Calculated properties

* LiAg(SO4)2 (P2_1/c, No. 14): DFT-HSE06 calculated band gap 2.02 eV
* NaZr2NbN4 (Cmmm): DFT-HSE06 calculated band gap 0.00 eV
* BiI2Br (C2/m, No. 12): DFT-HSE06 calculated band gap 2.41 eV
* delafossite CuScO2 (R-3m, No. 166): DFT-HSE06 calculated band gap 3.60 eV [measured: optical gap 3.88 eV (3-layer polytype, powder, UV-vis absorption spectra)]
* LaTeCl (Pnma, No. 62): HSE06+D3 calculated band gap 1.41 eV
* Si17N21 (C2/m, No. 12): DD-r2SCANH calculated band gap 4.05 eV
* Cd(OH)Br (P2_1/c, No. 14): r2SCAN+rVV10 calculated band gap 3.03 eV
* Ga8P6Se2S (C2221): DD-RSH-CAM with spin-orbit coupling calculated band gap 2.60 eV
* Li2GeO3 (Cmc2_1, No. 36): DFT-HSE06 calculated band gap 5.71 eV [measured: optical gap 6.0 eV]
* Pb2TeI2 (P3m1): DFT-HSE06 calculated band gap 1.82 eV
* rock-salt BaSe, start: r²SCAN: GW (G0W0@r2SCAN) calculated band gap 3.59 eV [measured: band gap 3.42 eV (NaCl structure, 2 K, indirect, X-Gamma)]
* Na7TaAs4 (Pmn2_1, No. 31): r2SCAN+rVV10 calculated band gap 1.57 eV